Ca2PtN2 in I4/mmm, at 300 K / r²SCAN / phonon thermal conductivity along the a axis: 8.7 W/mK / b-axis lattice thermal conductivity: 8.7 W/mK / c-axis phonon thermal conductivity kph: 12 W/mK
ilmenite-type MgMnO3, at a temperature of 600 K / r2SCAN+U / phonon thermal conductivity along the a axis: 11 W/mK / b-axis lattice thermal conductivity: 11 W/mK / c-axis phonon thermal conductivity kph: 8.1 W/mK
VPd2 in Immm, at 600 K / r²SCAN (remark: metallic, and in good metals electrons carry most of the heat; by r2SCAN, their part is 45 W/(m K) at 300 K; the lattice part leaves out scattering by electrons, so may be too high) / lattice contribution to the thermal conductivity: 4.7 W/mK / isotope-pure lattice thermal conductivity (LTC): 4.8 W/mK / lattice thermal conductivity at a crystallite size of 100 nm: 4.0 W/mK / lattice component of thermal diffusivity: 1.7 mm²/s / CV/V: 2.83 MJ/(m³ K) / heat-capacity-weighted anharmonic phonon linewidth as a percentage of frequency: 2.1
triclinic AuF6Sr in No. 2, at a temperature of 300 K / r²SCAN / phonon thermal conductivity along the a axis: 1.9 W/mK / b-axis lattice thermal conductivity: 1.5 W/mK / c-axis phonon thermal conductivity kph: 1.8 W/mK
stannite CuGaS4Zn2, at a temperature of 300 K / r²SCAN / phonon thermal conductivity along the a axis: 16 W/mK / b-axis lattice thermal conductivity: 16 W/mK / c-axis phonon thermal conductivity kph: 17 W/mK
hexagonal barium oxide (BaO) in No. 194, at a temperature of 300 K / r²SCAN / lattice contribution to the thermal conductivity: 2.5 W/mK / isotope-pure lattice thermal conductivity (LTC): 2.5 W/mK / lattice thermal conductivity at a crystallite size of 100 nm: 2.3 W/mK / lattice component of thermal diffusivity: 1.4 mm²/s / CV/V: 1.85 MJ/(m³ K) / heat-capacity-weighted anharmonic phonon linewidth as a percentage of frequency: 7.0 [experiment: BaO (Fm-3m): thermal conductivity 3 W/(m K) (300 K, experimental value quoted from Landolt-Börnstein)]
rhombohedral KPrS2 in No. 166, at a temperature of 600 K / r2SCAN+rVV10 / phonon thermal conductivity along the a axis: 2.5 W/mK / b-axis lattice thermal conductivity: 2.5 W/mK / c-axis phonon thermal conductivity kph: 1.2 W/mK
trigonal GeO6TeZn in No. 149, at a temperature of 300 K / r²SCAN / lattice contribution to the thermal conductivity: 7.8 W/mK / isotope-pure lattice thermal conductivity (LTC): 7.9 W/mK / lattice thermal conductivity at a crystallite size of 100 nm: 5.5 W/mK / lattice component of thermal diffusivity: 2.8 mm²/s / CV/V: 2.75 MJ/(m³ K) / heat-capacity-weighted anharmonic phonon linewidth as a percentage of frequency: 1.6
tetragonal CuIn2PSe2 in No. 119, at a temperature of 600 K / r2SCAN+rVV10 / phonon thermal conductivity along the a axis: 4.2 W/mK / b-axis lattice thermal conductivity: 4.2 W/mK / c-axis phonon thermal conductivity kph: 3.2 W/mK
monoclinic Ga2S2Se2Zn in No. 5, at a temperature of 600 K / r²SCAN / phonon thermal conductivity along the a axis: 4.2 W/mK / b-axis lattice thermal conductivity: 5.8 W/mK / c-axis phonon thermal conductivity kph: 4.3 W/mK
trigonal O2SSeSr2Zn2 in No. 156, at a temperature of 300 K / r²SCAN / lattice contribution to the thermal conductivity: 4.5 W/mK / isotope-pure lattice thermal conductivity (LTC): 4.6 W/mK / lattice thermal conductivity at a crystallite size of 100 nm: 3.2 W/mK / lattice component of thermal diffusivity: 2.4 mm²/s / CV/V: 1.86 MJ/(m³ K) / heat-capacity-weighted anharmonic phonon linewidth as a percentage of frequency: 1.8
orthorhombic Ba2FeS5Sb in No. 62, at a temperature of 600 K / r2SCAN+rVV10 / lattice contribution to the thermal conductivity: 0.84 W/mK / isotope-pure lattice thermal conductivity (LTC): 0.85 W/mK / lattice thermal conductivity at a crystallite size of 100 nm: 0.70 W/mK / lattice component of thermal diffusivity: 0.55 mm²/s / CV/V: 1.53 MJ/(m³ K) / heat-capacity-weighted anharmonic phonon linewidth as a percentage of frequency: 5.8
triclinic zinc monoarsenide (ZnAs) in No. 2, at a temperature of 300 K / r²SCAN (remark: metallic, and in good metals electrons carry most of the heat; the lattice part leaves out scattering by electrons, so may be too high) / lattice contribution to the thermal conductivity: 4.4 W/mK / isotope-pure lattice thermal conductivity (LTC): 4.4 W/mK / lattice thermal conductivity at a crystallite size of 100 nm: 3.0 W/mK / lattice component of thermal diffusivity: 2.3 mm²/s / CV/V: 1.89 MJ/(m³ K) / heat-capacity-weighted anharmonic phonon linewidth as a percentage of frequency: 3.3 [experiment: ZnAs (Pbca): thermal conductivity 2 W/(m K) (295 K, total conductivity measured at 2-400 K)]
orthorhombic CaSiSr in No. 62, at a temperature of 300 K / r²SCAN / phonon thermal conductivity along the a axis: 2.3 W/mK / b-axis lattice thermal conductivity: 2.6 W/mK / c-axis phonon thermal conductivity kph: 2.5 W/mK
trigonal B2BiFO4 in No. 145, at a temperature of 600 K / r²SCAN / phonon thermal conductivity along the a axis: 1.4 W/mK / b-axis lattice thermal conductivity: 1.4 W/mK / c-axis phonon thermal conductivity kph: 2.2 W/mK
orthorhombic CdCu2Se4Si in No. 31, at a temperature of 300 K / r²SCAN / lattice contribution to the thermal conductivity: 2.9 W/mK / isotope-pure lattice thermal conductivity (LTC): 2.9 W/mK / lattice thermal conductivity at a crystallite size of 100 nm: 1.3 W/mK / lattice component of thermal diffusivity: 1.7 mm²/s / CV/V: 1.73 MJ/(m³ K) / heat-capacity-weighted anharmonic phonon linewidth as a percentage of frequency: 3.4
orthorhombic BaS2Zn in No. 62, at a temperature of 300 K / r2SCAN+rVV10 / lattice contribution to the thermal conductivity: 1.4 W/mK / isotope-pure lattice thermal conductivity (LTC): 1.4 W/mK / lattice thermal conductivity at a crystallite size of 100 nm: 1.2 W/mK / lattice component of thermal diffusivity: 0.89 mm²/s / CV/V: 1.59 MJ/(m³ K) / heat-capacity-weighted anharmonic phonon linewidth as a percentage of frequency: 4.2
tetragonal Bi4Hf2Ni4Zr in No. 121, at a temperature of 300 K / r²SCAN / phonon thermal conductivity along the a axis: 7.2 W/mK / b-axis lattice thermal conductivity: 7.2 W/mK / c-axis phonon thermal conductivity kph: 7.0 W/mK
orthorhombic LaS3Sc in No. 62, at a temperature of 300 K / r²SCAN / lattice contribution to the thermal conductivity: 2.4 W/mK / isotope-pure lattice thermal conductivity (LTC): 2.5 W/mK / lattice thermal conductivity at a crystallite size of 100 nm: 1.8 W/mK / lattice component of thermal diffusivity: 1.5 mm²/s / CV/V: 1.66 MJ/(m³ K) / heat-capacity-weighted anharmonic phonon linewidth as a percentage of frequency: 2.1
AgZn2BO4 in I-42m, at 600 K / r²SCAN / phonon thermal conductivity along the a axis: 3.4 W/mK / b-axis lattice thermal conductivity: 3.4 W/mK / c-axis phonon thermal conductivity kph: 2.4 W/mK
tetragonal NiP4Si3 in No. 121, at a temperature of 600 K / r²SCAN / phonon thermal conductivity along the a axis: 21 W/mK / b-axis lattice thermal conductivity: 21 W/mK / c-axis phonon thermal conductivity kph: 18 W/mK
Pt2SeS3 in C2/m, at 600 K / r2SCAN+rVV10 / phonon thermal conductivity along the a axis: 17 W/mK / b-axis lattice thermal conductivity: 49 W/mK / c-axis phonon thermal conductivity kph: 38 W/mK
tetragonal Co2GaSbV2 in No. 122, at a temperature of 300 K / r²SCAN / lattice contribution to the thermal conductivity: 16 W/mK / isotope-pure lattice thermal conductivity (LTC): 16 W/mK / lattice thermal conductivity at a crystallite size of 100 nm: 8.4 W/mK / lattice component of thermal diffusivity: 6.2 mm²/s / CV/V: 2.52 MJ/(m³ K) / heat-capacity-weighted anharmonic phonon linewidth as a percentage of frequency: 0.59
La4O4S3 in Amm2, at 300 K / r²SCAN / phonon thermal conductivity along the a axis: 6.2 W/mK / b-axis lattice thermal conductivity: 7.7 W/mK / c-axis phonon thermal conductivity kph: 3.6 W/mK